PBE+D3(BJ) gives SnCu2P2Cl2 [Fmm2, No. 42] a mean atomic volume of 20.6 Å^3/atom.
RPBE predicts that Au5Sr [P6/mmm, No. 191] has a mean atomic volume of 22.9 Å^3/atom. As measured, Au5Sr (P6/mmm) has a volume of 21.10 Å³/atom (diffraction).
PET-OMAD-S (machine-learned potential) predicts that RuSi [P213] (on the lattice of CoSi) has a speed of sound (longitudinal, polycrystalline) of 8.936 km s⁻¹, a shear sound speed (polycrystalline) of 4.377 km s⁻¹ and an elastic Debye temperature θD of 667.6 K.
GGA-PBEsol gives tetragonal BaTiO3 [P4mm] (remark: without LO-TO splitting) an ω_max(Γ) of 523 cm^-1. Experiment gives it a highest zone-centre phonon of 519 cm⁻¹ (polycrystal, Raman).
GGA-PBEsol gives ordered SrZr0.5Ti0.5O3 [Amm2, No. 38] a mean atomic volume of 13.2 Å^3/atom.
GGA-PBE gives Sn2NiCu5 [Pmm2, No. 25] a mean atomic volume of 14.3 Å^3/atom.
GGA-PBE gives an isolated sheet of BiPSeTe2 a CBM depth below vacuum of 4.46 eV.
MACE-MPA-0 (machine-learned potential) predicts that AlInZn2O5 [P63/mmc, No. 194] has a lowest optical phonon frequency at Γ (imaginary shown as negative) of 36.03 cm^-1.
GGA-PBEsol predicts that Ag3LiH4F8 [R-3m, No. 166] (external pressure of 6 GPa) has a calculated E_gap of 1.63 eV.
vdW-DF-cx gives ZnO [P42/mnm, No. 136] ((001) plane strained biaxially by +1%) a hole effective mass mh* harmonically averaged over directions of 0.444 m_e, a strain energy Es of 0.988 meV atom⁻¹ and an average in-plane stress (σxx + σyy)/2 (tensile > 0) of 1.260 GPa. Measurements on unstrained ZnO (P63mc) find a hole mass of 0.59 m_e (overall value).
GGA-PBEsol predicts that AgAu4 [C2/m, No. 12] (under uniaxial strain of +1% in the [010] direction) has a mean atomic volume of 16.9 Å^3/atom.
r²SCAN0 predicts that MgCaNH [I41md, No. 109] (+1.5% biaxial strain in (100), no Poisson relaxation) has a calculated lowest direct bandgap of 3.733 eV.
GGA-PBE predicts that Al3CuNi [P-3m1, No. 164] has an E_form of -0.43 eV per atom.
GGA-PBE gives ordered Ti0.75Zr0.25Si2 [Cm, No. 8] an E_form of -0.57 eV per atom.
r2SCAN meta-GGA gives NbVN2 [Pmm2] a mean atomic volume of 9.7 Å^3/atom.
GGA-PBEsol predicts that HfNiGeSi [Pm] (-1.2% biaxial strain in the (001) plane) (remark: doubtful) has a strain energy Es of 2.602 meV atom⁻¹.
PET-OMat-S (machine-learned potential) gives KAlO2 [Fd-3m] a bulk modulus K of 92 GPa.
rev-vdW-DF2 gives Zn2SrN2 [P2/m, No. 10] (under uniaxial strain of +0.8% in the [100] direction) a mean atomic volume of 15.1 Å^3/atom.
r2SCAN meta-GGA predicts that Ca2SrF6 [P-3m1, No. 164] ((0001) plane strained biaxially by -3.6%) has a relative permittivity εr (electronic contribution, averaged over directions) of 2.218.
GW (G0W0 from PBE) gives 4H-SiC ((0001) plane strained biaxially by -1.2%) a calculated lowest direct bandgap of 4.282 eV. As measured, unstrained SiC (cubic, F-43m) has a smallest direct gap of 6.0 eV (300 K).
GW (G0W0 from PBE) predicts that Si3GeSn2 [I-4m2, No. 119] (external pressure of 3 GPa) has a calculated lowest direct bandgap of 0.771 eV.
r2SCAN meta-GGA gives zinc-blende InSb [F-43m] (+3% biaxial strain in the (001) plane, other dimensions held) a mean nearest-neighbour distance of 2.897 angstrom, a shortest bond length from Sb to its first coordination sphere of 2.897 angstrom and a maximum first-shell bond length around antimony of 2.897 angstrom.
GGA-PBE predicts that Rh3AgB4 [Pmm2] has an E_form of 0.03 eV per atom.
GGA-PBEsol predicts that In2ScYN4 [Imma, No. 74] (Imma ordering, 62% unlike pairs) has an energy relative to the Cmmm ordering of -3.081 meV atom⁻¹.